Simulation summary

Calculations on NiGe (P4/nmm) (-3% biaxial strain in the (110) plane) with DFT-HSE06 yield a density of states within about 0.2 eV of the Fermi level of 0.229 states/eV per atom, a mean Fermi velocity of 7.793 10⁵ m/s, an energy relative to the unstrained cell of 30.42 meV/atom and a mean in-plane stress, positive in tension of -13.62 GPa.
Calculations on Te (Pm3̄m) with LDA (VWN) yield a density of states within about 0.2 eV of the Fermi level of 0.557 states/eV per atom, a mean Fermi velocity of 15.95 10⁵ m/s, a Drude plasma energy (mean over directions) of 11.00 eV and a resistivity times mean free path, ρλ (mean over directions) of 6.479 10⁻¹⁶ Ω m².
With DFT-r2SCAN, we obtain for Mg3Nd (Fm-3m) a density of states within about 0.2 eV of the Fermi level of 2.165 states/eV per atom, a mean Fermi velocity of 1.197 10⁵ m/s, a spin polarisation near the Fermi level of 80.92 % and a largest spin moment on one atom of 3.522 μB. When Mg3Nd (Fm-3m) is measured, the ordered moment is 1.3 μB (for Nd, 2 K, neutron diffraction).
Calculations on Pd₂SrSb (R3̄m) with revTPSS yield a density of states within about 0.2 eV of the Fermi level of 0.435 states/eV per atom and a mean Fermi velocity of 6.078 10⁵ m/s.
With revTPSS, we obtain for Sc2CuIn (P4/mmm) (at 1 GPa) a density of states within about 0.2 eV of the Fermi level of 0.794 states/eV per atom and a mean Fermi velocity of 3.106 10⁵ m/s.
Calculations on Pd ((111) in-plane biaxial strain of +1.5%, no out-of-plane cell relaxation) with DFT-r2SCAN yield a density of states within about 0.2 eV of the Fermi level of 2.210 states/eV per atom, a mean Fermi velocity of 2.850 10⁵ m/s, a Drude plasma energy (mean over directions) of 7.149 eV, a Drude plasma energy (in the basal plane) of 7.059 eV, a Drude plasma energy (along c) of 7.324 eV and a resistivity times mean free path, ρλ (mean over directions) of 4.569 10⁻¹⁶ Ω m². When unstrained Pd (Fm-3m) is measured, the plasma energy is 6.5 eV (crystalline, Drude range up to 0.16 eV, damping 0.16 eV, optical) and the plasma energy is 5.46 eV (Drude fit by eye to infrared optical constants).
With DFT-PBEsol, we obtain for MoZrCrRu (P4mm) a density of states within about 0.2 eV of the Fermi level of 0.505 states/eV per atom, a mean Fermi velocity of 3.257 10⁵ m/s, a shear modulus (Hill average) of 77.48 GPa, a Young's modulus (Hill average) of 208.2 GPa, an elastic constant C11 of 388.7 GPa and an elastic constant C12 of 134.3 GPa.
With DFT-PBEsol, we obtain for La₄SiSeS₂ (P2/m) (constrained to the Y₄SiSeS₂ lattice) a density of states within about 0.2 eV of the Fermi level of 0.405 states/eV per atom.
Calculations on hcp Cd with DFT-PBEsol (remark: doubtful: the k-mesh, or the interpolation on it, may be too coarse) yield a density of states within about 0.2 eV of the Fermi level of 0.214 states/eV per atom and a mean Fermi velocity of 14.58 10⁵ m/s.
Calculations on Nb (Fddd) (+1.5% biaxial strain in the (010) plane, other dimensions held) with MGGAC yield a density of states within about 0.2 eV of the Fermi level of 1.078 states/eV per atom and a mean Fermi velocity of 5.585 10⁵ m/s.
With DFT-HSE06, we obtain for Al₃Rh₂ (P3̄m1) a density of states within about 0.2 eV of the Fermi level of 0.475 states/eV per atom.
With AM05, we obtain for Pd₃CaB (P4mm) a density of states within about 0.2 eV of the Fermi level of 0.386 states/eV per atom.
With DFT-PBEsol, we obtain for InAu₃Sb₂ (I4/mmm) (shear strain of +1.8% between the [100] and [001] directions) a density of states within about 0.2 eV of the Fermi level of 0.425 states/eV per atom, an energy relative to the unstrained cell of 0.078 meV/atom and a shear stress of 0.083 GPa.
With DFT-HSE06, we obtain for L10 NiFe (P4/mmm) (+1.5% biaxial strain in the (110) plane, other dimensions held) (remark: doubtful: it relaxed to a cell whose proportions differ from the given one's by over 8%) a density of states within about 0.2 eV of the Fermi level of 0.276 states/eV per atom, a spin polarisation near the Fermi level of -21.33 %, a largest spin moment on one atom of 3.442 μB, an energy relative to the unstrained cell of 6.219 meV/atom and a mean in-plane stress, positive in tension of 5.255 GPa. In experiments on unstrained Fe0.5Ni0.5 (alloy, Fm-3m), the ordered moment is 2.6 μB (for Fe, neutron diffraction and magnetometry).
With DFT-PBEsol, we obtain for Al₃NiPt₂ (R3m) ((112̄0) biaxial strain, ε = +1%) a density of states within about 0.2 eV of the Fermi level of 0.461 states/eV per atom, an energy relative to the unstrained cell of 0.883 meV/atom and a mean in-plane stress, positive in tension of 0.903 GPa.
With HISS, we obtain for W₂GaCuO₆ (R3) ((0001) biaxial strain, ε = +1.6%) a density of states within about 0.2 eV of the Fermi level of 0.390 states/eV per atom, an energy relative to the unstrained cell of 5.168 meV/atom and a mean in-plane stress, positive in tension of 4.724 GPa.
With DFT-HSE06, we obtain for PtSbTe (Pmn2₁) a density of states within about 0.2 eV of the Fermi level of 0.433 states/eV per atom, a shear modulus (Hill average) of 30.12 GPa, a Young's modulus (Hill average) of 82.47 GPa, a Poisson's ratio (Hill average) of 0.369, a longitudinal speed of sound in a polycrystal of 3.814 km/s and a transverse speed of sound in a polycrystal of 1.738 km/s.
With AM05, we obtain for TaRu (P4/nmm) (on the lattice of VRu) a density of states within about 0.2 eV of the Fermi level of 0.620 states/eV per atom and a mean Fermi velocity of 4.602 10⁵ m/s.
Calculations on ZrTiPt (I4mm) with DFT (LDA) yield a density of states within about 0.2 eV of the Fermi level of 0.561 states/eV per atom and a mean Fermi velocity of 4.690 10⁵ m/s.
Calculations on Sc4HfRu (P4/mmm) with optB88-vdW yield a density of states within about 0.2 eV of the Fermi level of 1.105 states/eV per atom.
Calculations on SnScMg₂ (P4/mmm) with WC+SOC yield a density of states within about 0.2 eV of the Fermi level of 0.383 states/eV per atom and a mean Fermi velocity of 6.247 10⁵ m/s.
Calculations on InRhIrTi (I4̄m2) ((001) biaxial strain, ε = +0.5%) with DFT (LDA) yield a density of states within about 0.2 eV of the Fermi level of 0.300 states/eV per atom, a mean Fermi velocity of 6.215 10⁵ m/s, an energy relative to the unstrained cell of 0.516 meV/atom and a mean in-plane stress, positive in tension of 1.359 GPa.
Calculations on Ru₃WSi₄ (R3) with DFT-PBEsol yield a density of states within about 0.2 eV of the Fermi level of 0.572 states/eV per atom, a shear modulus (Hill average) of 106.7 GPa, a Young's modulus (Hill average) of 278.3 GPa, an elastic constant C11 of 400.4 GPa, an elastic constant C12 of 157.9 GPa and an elastic constant C13 of 141.1 GPa.
Calculations on Nb₂Ti (Fd3̄m) with HISS yield a density of states within about 0.2 eV of the Fermi level of 1.619 states/eV per atom.